With HISS, we obtain for Ti2Co (I4/mmm) (pressurized to 4 GPa) an average volume per atom of 14.4 Å³ per atom. When Ti2Co (Fd-3m) at ambient pressure is measured, the volume is 12.70 Å³/atom (diffraction).

Calculations on In2Ga4PSb5 (P3m1) with DFT (r2SCAN) yield an average volume per atom of 29.3 Å³ per atom.